Q: What does WC give for Hg6SSe5 (space group P3m1)?
A: The calculated energy gap is 0.0 eV.

Task: estimate the MACE-MPA-0 (machine-learned potential) result for a 2D slab of Ca1 H2 O2 (remark: without LO-TO splitting).
Answer: highest-frequency Γ mode without LO–TO splitting 3823 cm^-1

Q: What does MACE-MPA-0 (machine-learned potential) give for C1 Cr5 Hf1 N5 (space group P3m1, trigonal)?
A: The bulk modulus B is 252 GPa.

Task: estimate the PBE result for NiRu3Si8 (space group Pm-3m).
Answer: calculated energy gap 0.0 eV

Task: estimate the MACE-MPA-0 (machine-learned potential) result for lanthanum indium oxide (LaInO₃) (space group R3̄c, rhombohedral) ([0001] axis strained uniaxially by +2%).
Answer: volume 15 Å³/atom
Measurements on unstrained LaInO3 (Pnma) find a volume of 13.97 Å³/atom (295 K, diffraction).

Task: estimate the LDA result for InSb3SeTe5 (space group Pm).
Answer: formation energy per atom -0.2 eV/atom

Q: What does PBE give for In10GaSn (space group C2) (+2.4% biaxial strain in the (001) plane)?
A: The electronic DOS in a window of about ±0.4 eV centered on the Fermi energy is 0.501 states/eV per atom and the mean in-plane stress σ∥ (positive = tensile) is 0.239 GPa.

Task: estimate the LDA result for VTa3Si4 (space group Pmm2).
Answer: formation energy per atom -0.3 eV/atom